First-principles data

As measured, Sn (white, tetragonal, I41/amd) has a density of 7.31 g/cm³ (298 K). We ran hybrid DFT (HSE06) on Sn (P43212) and found that its ρ is 6.424 g/cm3.
When a neutral Ga-on-Ge antisite defect in tetragonal Pt6GaGe (I-42m, no. 121) (32-atom cell) is calculated with DFT (r2SCAN), the density of states N(E) averaged over approximately EF ± 0.4 eV is 0.480 states/eV per atom.
When a neutral S-on-Mo antisite defect (next to 4 S and 2 Se) in monoclinic MoVS2Se2 (Pm, no. 6) (24-atom cell) is calculated with DFT (r2SCAN), the density of states N(E) averaged over approximately EF ± 0.4 eV is 0.275 states/eV per atom, the spin polarization P close to the Fermi level is -25.34 %, the net μ_spin per cell is 3.918 μB and the largest local spin magnetic moment μ_spin is 1.001 μB.
When NaAgN2O4 (Fdd2) is measured, a = 7.913, b = 10.857, c = 10.721 Å (diffraction, on the paper's own axes) and the density is 3.26 g/cm³ (II, 298 K). When orthorhombic NaAgN2O4 (Fdd2, no. 43) is calculated with DFT-PBEsol, the length of lattice vector a is 7.693 angstrom, the lattice parameter b is 11.08 angstrom, the lattice parameter c is 10.49 angstrom, the ρ is 3.312 g/cm3, the ⟨dNN⟩ is 1.516 angstrom and the shortest interatomic distance is 1.261 angstrom.
We ran hybrid DFT (HSE06) on the (001) facet of tetragonal AuInTe2 (I-42m, no. 121) (6.9 Å film) and found that its electron affinity (EA) is 3.9 eV.
We ran DFT (r2SCAN) on monoclinic PtPd3P (C2/m, no. 12) and found that its density of states N(E) averaged over approximately EF ± 0.4 eV is 0.452 states/eV per atom.
We ran DFT (r2SCAN) on orthorhombic Cr3PtAu4 (Cmmm, no. 65) (remark: not the ground state) and found that its bulk modulus K is 137 GPa.
When the (101) facet of tetragonal HgGa2Po4 (I-42m, no. 121) (16.5 Å film) is calculated with hybrid DFT (HSE06), the E_vac − E_VBM is 5.1 eV.
We ran DFT-PBEsol on a neutral Se-on-Ag antisite defect in rhombohedral AgSn2TeSe3 (R-3m, no. 166) (28-atom cell, from the pure elements) and found that its E_f is 0.5 eV.
When a neutral Se monovacancy (site 3 of 5) in monoclinic Zn8SSe7 (Cm, no. 8) (32-atom cell) is calculated with DFT (r2SCAN), the avg. 1NN radial relaxation around the defect (+ outward, − inward) is -0.268 angstrom and the maximum host-atom displacement Δr_max is 0.818 angstrom.
We ran DFT (r2SCAN) on VW3N4 (Pmm2) and found that its length of lattice vector a is 2.839 angstrom, its lattice parameter b is 5.619 angstrom and its lattice parameter c is 4.912 angstrom.
We ran r2SCAN+rVV10 on a neutral Mn vacancy in MnO2 (Fd-3m) (24-atom cell, O-rich) (remark: not the ground state) and found that its E_f is 3.8 eV.
When the (010) facet of monoclinic ScWN3 (P2_1/m, no. 11) (5.2 Å film) is calculated with TM, the E_vac − E_VBM is 4.2 eV.
We ran r2SCAN+SOC on a neutral Cd monovacancy (site 1 of 4) in rhombohedral Cd4SnS4Se (R3m, no. 160) (30-atom cell) and found that its density of states N(E) averaged over approximately EF ± 0.4 eV is 0.148 states/eV per atom.
When a neutral W monovacancy in tetragonal TiWMo2Si8 (P4/mmm, no. 123) (48-atom cell) is calculated with r2SCAN+SOC, the density of states N(E) averaged over approximately EF ± 0.4 eV is 0.249 states/eV per atom.
We ran DFT (r2SCAN) on the (110) facet of triclinic BaVSn2F8 (P-1, no. 2) (10.4 Å film) and found that its ⟨dNN⟩ is 2.115 angstrom, its distance between the top and bottom atomic planes of the slab is 9.584 angstrom and its shortest interatomic distance is 1.911 angstrom.